Simulation summary

[revPBE+D3(BJ)] tetragonal rutile O₂Sn, (001)-oriented surface, film thickness 4.8 Å: calculated band gap = 0.27 eV [observed: bulk O2Sn (rutile, P42/mnm): band gap = 3.8 eV (powder, UV-vis-NIR diffuse reflectance)]
[PBE] wurtzite CdSe (P6₃mc, hexagonal), (112̄0)-oriented surface, film thickness 6.4 Å (remark: doubtful: it includes the strain energy of another functional's geometry): surface energy = 0.25 J/m²
[PBEsol] NiPt, (110) surface slab, ~8 Å thick ({100} of the parent cubic lattice): density of states within about 0.2 eV of the Fermi level = 1.657 states/eV per atom, spin polarisation near the Fermi level = -55.98 %, largest spin moment on one atom = 0.847 μB
[SevenNet-0+D3(BJ) (machine-learned potential)] trigonal NaOSY (P3m1, trigonal): formation energy = -1.96 eV per atom
[PBEsol] orthorhombic Ir₃RuSi₈ (Cmmm, orthorhombic): formation energy = -0.50 eV per atom
[PBE] tetragonal Br₁₀CdCs₆Zn (I4̄2m, tetragonal), neutral Csᵢ defect, 36-atom host supercell: largest shift of a host atom = 1.737 Å
[r2SCAN+rVV10] InAlP2 (R3m), (11-20) surface, 6.0 Å film: ionization potential = 5.70 eV
[PET-MAD-S 1.6 (machine-learned potential)] orthorhombic BC₇Cs (Amm2, orthorhombic): formation energy = -0.19 eV per atom